Calculated properties

HfPtPdCu (space group #119), +2.4% (001) biaxial strain, out-of-plane dimension fixed by hybrid DFT (HSE06) -> calculated band gap 0.00 eV
Mg3BN3 (space group #123), +2.4% shear deformation between [110] and [001] by PBE0 -> calculated band gap 1.99 eV
AsTe2 (space group #12), +4.5% shear deformation between [001] and [010] by hybrid DFT (HSE06) -> calculated band gap 0.00 eV
Hg2MnZnS2Se2 (space group #1), (001) biaxial strain, ε = +3% by GW (G0W0 from r²SCAN) -> calculated band gap 0.98 eV
ordered Ga0.2Al0.8Sb0.2As0.8 (space group #44), pressurized to 6 GPa by optB88-vdW -> calculated band gap 0.85 eV
ScAg (space group #63) by hybrid DFT (HSE06) -> calculated band gap 0.00 eV
MgTe (space group F-43m) by GW (G0W0 from r²SCAN) -> calculated band gap 4.03 eV [measured: band gap = 3.67 eV (2 K)]
FeAuF6 (space group #148) by N12-SX -> calculated band gap 2.41 eV
TiIrRhGa (space group #216) by hybrid DFT (HSE06) -> calculated band gap 0.00 eV
ordered In0.75Al0.25P0.5Sb0.5 (space group #8) by DFT (LDA) -> calculated band gap 0.00 eV
MgPb3Sn2Se6 (space group #156) by optB88-vdW (remark: doubtful: the gap is so narrow that the bands may be crossed or inverted) -> calculated band gap 0.08 eV
Hf4AlAsN2 (space group #187) by AM05 -> calculated band gap 0.00 eV
CsAlTe2 (space group #15) by LC-ωPBE -> calculated band gap 7.31 eV
CuAlSTe (space group #9), (001) biaxial strain, ε = +2% by CAM-B3LYP+SOC -> calculated band gap 5.06 eV
LaYV2O8 (space group #119) by WC -> calculated band gap 2.97 eV
B5P3AsSb (space group R3m), +5.4% shear strain between [1-100] and [0001] by r²SCAN+D4+SOC -> calculated band gap 0.00 eV